DFT results

Sr6SiGeO2 in Imm2, at 2 GPa by DFT (r2SCAN) (remark: without LO-TO splitting) => top zone-centre optical mode 372 1/cm
AsPRh3 in I212121, No. 24 by PET-OMat-S (machine-learned potential) (remark: without LO-TO splitting) => top zone-centre optical mode 372 1/cm
SrW2O6 in C2/m, -1% biaxial strain in the (001) plane by hybrid DFT (HSE06) (remark: without LO-TO splitting) => top zone-centre optical mode 802 1/cm
Cd6SeTe5 in Cm, No. 8, (010)-plane biaxial strain: +1.5% by DFT (r2SCAN) (remark: without LO-TO splitting) => top zone-centre optical mode 167 1/cm
In2N5Sc2Y in I4/mmm, No. 139 by SevenNet-0 (machine-learned potential) (remark: without LO-TO splitting) => top zone-centre optical mode 538 1/cm
C2CrMoTaV in P4mm, No. 99, under uniaxial strain of +2% in the [110] direction, other dimensions fixed by hybrid DFT (HSE06) (remark: without LO-TO splitting) => top zone-centre optical mode 726 1/cm
beta-indium(II) selenide, uniaxial strain ε = +1% along [1-100] by rVV10 (remark: without LO-TO splitting) => top zone-centre optical mode 210 1/cm; vs lab value: unstrained InSe (P63/mmc): highest zone-centre phonon 227 cm⁻¹ (micro-Raman at room temperature)
AlCa2F8 in C2/m, No. 12, +3% shear, axes [100] and [010] by DFT (PBEsol) (remark: without LO-TO splitting) => top zone-centre optical mode 604 1/cm
Ba3PtAu2P3 in R32 by DFT (r2SCAN) (remark: without LO-TO splitting) => top zone-centre optical mode 297 1/cm
BaPdZn2 in R-3m, No. 166, (0001)-plane biaxial strain: +2.4% by optB88-vdW (remark: without LO-TO splitting) => top zone-centre optical mode 144 1/cm
SnV2 in I4/mmm, No. 139, (100)-plane biaxial strain: +2% by GAM (remark: without LO-TO splitting) => top zone-centre optical mode 299 1/cm
AsCaH in P21/m, No. 11, at the lattice parameters of SrAsH by DFT (PBEsol) (remark: without LO-TO splitting) => top zone-centre optical mode 1875 1/cm
HgZn3STe3 in P3m1 by DFT (PBEsol) (remark: without LO-TO splitting) => top zone-centre optical mode 303 1/cm
B2HfIr2 in I4/mmm, No. 139 by DFT (r2SCAN) (remark: without LO-TO splitting) => top zone-centre optical mode 609 1/cm
AlAs4Ga2In in I-42m, No. 121 by rVV10 (remark: without LO-TO splitting) => top zone-centre optical mode 342 1/cm
SnGe5 in Imm2, +4.5% biaxial strain in the (010) plane by PET-MAD-S 1.6 (machine-learned potential) (remark: without LO-TO splitting) => top zone-centre optical mode 264 1/cm
F6NO2P in C2/m, No. 12, under 1 GPa by HSE06+D3 (remark: without LO-TO splitting) => top zone-centre optical mode 2596 1/cm
SrHg2Ga2 in I4/mmm by HSE12s (remark: without LO-TO splitting) => top zone-centre optical mode 135 1/cm
AsAuCa in P-6m2, No. 187, uniaxial strain ε = +4.5% along [1-100] by PET-MAD-S 1.6 (machine-learned potential) (remark: without LO-TO splitting) => top zone-centre optical mode 158 1/cm
4H-metallic silver in P63/mmc, No. 194, (0001)-plane biaxial strain: -2% by optB88-vdW (remark: without LO-TO splitting) => top zone-centre optical mode 183 1/cm
MgSSeZn in R3m, No. 160, (10-10)-plane biaxial strain: +1.5% by DFT (r2SCAN) (remark: without LO-TO splitting) => top zone-centre optical mode 378 1/cm
CaGeI4 in C2/m, No. 12 by DFT-LDA (remark: without LO-TO splitting) => top zone-centre optical mode 218 1/cm
HfNbSe2Te2 in P-3m1, No. 164 by r²SCAN+rVV10 (remark: without LO-TO splitting) => top zone-centre optical mode 259 1/cm
Ca2F6Sr in P-31m, No. 162, (0001)-plane biaxial strain: +1.6% by hybrid DFT (HSE06) (remark: without LO-TO splitting) => top zone-centre optical mode 378 1/cm